Calculated properties

RuV5Si2 (P-4m2) | r²SCAN | mean atomic volume: 12.7 A^3/atom
Ga3Ni2Ru (P4/mmm) | HSE06 | mean atomic volume: 12.5 A^3/atom
Cu2LiKBr4 (I222) | PET-OMat-S (machine-learned potential) | mean atomic volume: 29.6 A^3/atom
HfMgLi2Se4 (P2/m) | PBEsol | mean atomic volume: 19.9 A^3/atom
Sr2K2NiO2Se2 (I4/mmm) | PET-OMat-S (machine-learned potential) | mean atomic volume: 21.8 A^3/atom
TlSrKCl6 (P312) | r²SCAN+D4 | mean atomic volume: 32.2 A^3/atom
Ga3InZn2O8 (R-3m) | PET-OMAD-S (machine-learned potential) | mean atomic volume: 11.0 A^3/atom
AlIn3Sb2As2 (C2) | PBEsol | mean atomic volume: 29.7 A^3/atom
NaRbBi2S4 (C2) | PBEsol | mean atomic volume: 28.0 A^3/atom
TiBaO3 (R-3) | vdW-DF-cx | mean atomic volume: 14.3 A^3/atom; vs experiment: TiBaO3 (R3m): volume = 12.83 Å³/atom (diffraction)
In4HgAs4Se (R3m) | PET-MAD-S 1.6 (machine-learned potential) | mean atomic volume: 28.6 A^3/atom
PdFe4Zr (F-43m) | OFR2 | mean atomic volume: 13.2 A^3/atom
ScK3Cl6 (R-3) | PBEsol | mean atomic volume: 29.8 A^3/atom
LaPt4Al3 (R-3m) | LDA | mean atomic volume: 17.1 A^3/atom
Ir2Zr2La (I4/mmm), at a pressure of 1 GPa | PBEsol | mean atomic volume: 22.1 A^3/atom
Bi2Sc6SbS3 (C2/m), ε_[010] = +1.6%, uniaxial | LDA | mean atomic volume: 20.5 A^3/atom
Ga3Al2As2Sb3 (R3m) | SCAN+rVV10 | mean atomic volume: 26.1 A^3/atom
ZrIr2Zn (P4/mmm), -0.75% biaxial strain in the (110) plane | HSE12s | mean atomic volume: 15.2 A^3/atom
Pt5CdP (P4/mmm) | PBEsol | mean atomic volume: 15.4 A^3/atom
Cd7MgSSe7 (P3m1), biaxial ε_∥ = -1.5%, (0001) plane | LDA | mean atomic volume: 26.2 A^3/atom
MoW5N6 (P-6m2) | r²SCAN | mean atomic volume: 10.2 A^3/atom
GaRbAsH (P3m1) | MS2 | mean atomic volume: 23.1 A^3/atom
W2SeS2Te (Cm), ε_[001] = -1%, uniaxial | rVV10 | mean atomic volume: 21.2 A^3/atom
RbK2OBr (P4/mmm) | MACE-MPA-0 (machine-learned potential) | mean atomic volume: 31.2 A^3/atom